Simulation summary

compound, symmetry, system, expt., functional, remark, result
Cl, C2/m, -, -, r2SCAN+D3(BJ), doubtful, average nearest-neighbor distance 1.992 Å; lattice parameter a 6.592 Å; length of lattice vector b 3.790 Å; min. NN distance for Cl 1.987 Å
Co4SrBaP8, "P4/mmm, No. 123", +2% equibiaxial strain in (001), -, r2SCAN meta-GGA, -, volume 17.2 A^3/atom
SRO (SrRuO3), "P6_3mc, No. 186", at a pressure of 5 GPa, SrRuO3 (Pnma) at ambient pressure: volume = 12.08 Å³/atom (diffraction), HSE06 hybrid DFT, -, volume 12.8 A^3/atom
CrSn2, P6222, "+1.5% biaxial strain in the (0001) plane, other dimensions held", -, optB88-vdW, -, average DOS within approximately ±0.2 eV of the Fermi level 0.725 states/eV per atom; spin polarization near EF 6.22 %; maximum site-projected spin moment 2.741 Bohr magnetons
VO2, Fm-3m, -, -, PBEsol+DMFT, -, highest long-lived on-site d-electron moment in the paramagnetic (PM) phase 1.008 Bohr magnetons; largest instantaneous d-electron local moment 1.552 Bohr magnetons
Ga2SeS, "P2/m, No. 10", "ε_[010] = +0.5%, uniaxial", -, PBE0, -, theoretical min. direct gap 3.107 eV
Li3RhO4, I4/mmm, -, -, r2SCAN meta-GGA, -, average DOS within approximately ±0.2 eV of the Fermi level 0.494 states/eV per atom; spin polarization near EF 69.38 %; maximum site-projected spin moment 1.073 Bohr magnetons
Zn5Cd3S4Se4, "P3m1, No. 156", at a pressure of 4 GPa, -, r2SCAN meta-GGA, -, electron band mass 0.17 m0